Simulation summary

- Ag₂Cd [I4/mmm], (001) plane strained biaxially by +1.5%, remaining dimensions unchanged: DFT (r2SCAN) near-Fermi-level density of states (DOS, window half-width ≈ 0.2 eV) 0.279 states/eV per atom
- CoRh₂ [Fm3̄m]: SevenNet-0 (machine-learned potential) (remark: without LO-TO splitting) highest optical phonon frequency at Γ 229 cm^-1
- SrPbSiGeO₆ [Pmmm], +3% biaxial strain parallel to (001): DFT (PBEsol) largest O–ligand distance in the first coordination shell 1.948 angstrom, out-of-plane strain normal to (001) -1.286 %
- Ca₃Cu₂O₄Cl₂ [I4/mmm]: TPSS (remark: doubtful) near-Fermi-level density of states (DOS, window half-width ≈ 0.4 eV) 0.145 states/eV per atom
- MnO [P42/mmc], on the lattice of CuO: DFT (PBE) calculated E_gap 0.00 eV [lab value: unstrained MnO (Fm-3m): band gap 4.13 eV (powder, UV-vis spectroscopy)]
- SrPdGa3 [Cmcm], +1% uniaxial strain along [100]: DFT (LDA) near-Fermi-level density of states (DOS, window half-width ≈ 0.2 eV) 0.314 states/eV per atom
- Mn₃AlC [Pm3̄m], -0.8% [110] uniaxial strain: revPBE near-Fermi-level density of states (DOS, window half-width ≈ 0.2 eV) 0.734 states/eV per atom, electron spin polarization in an energy window around E_F -41.56 %, largest single-site spin moment (m_max) 1.340 μB [lab value: unstrained Mn3AlC (perovskite type, Pm-3m): ordered moment 1.25 μB (for Mn)]
- ordered Hg₂SnS₂.₅Te₀.₅ [P3m1]: DFT (LDA) near-Fermi-level density of states (DOS, window half-width ≈ 0.4 eV) 0.256 states/eV per atom
- barium indate [Ima2], -1% [100] uniaxial strain: DFT (PBEsol) calculated E_gap 1.02 eV [lab value: Ba2In2O5 (Ima2): optical gap 2.94 eV (at an unstated temperature, by diffuse reflectance spectroscopy, on a polycrystal)]
- LiBiZr2Se6 [Pmm2], at 1 GPa: DFT (PBEsol) (remark: doubtful) CBM effective mass 0.56 m_e
- W₆Cr₇ [R3̄m]: DFT (LDA) near-Fermi-level density of states (DOS, window half-width ≈ 0.4 eV) 1.072 states/eV per atom
- matlockite-type SrFCl [P4/nmm], +2.4% biaxial strain parallel to (001): DFT (PBE) strain energy 4.386 meV per atom, mean in-plane stress σ_∥ (positive = tensile) 1.363 GPa
- L10 iron platinum: vdW-DF2 net spin moment 1.65 μB/atom [lab value: net moment 1.7 μB/atom]
- ScNbO4 [Cmmm], +1.2% biaxial strain in the (010) plane: MACE-MPA-0 (machine-learned potential) cell volume per atom 12.5 Å3/atom
- MgLaScO₄ [I4mm]: DFT (PBEsol) (remark: doubtful) directional harmonic mean hole mass ⟨1/m_h*⟩⁻¹ 2.756 m_e
- Mn₂FeCo [Pmm2]: PET-OMat-S (machine-learned potential) (remark: without LO-TO splitting) highest optical phonon frequency at Γ 279 cm^-1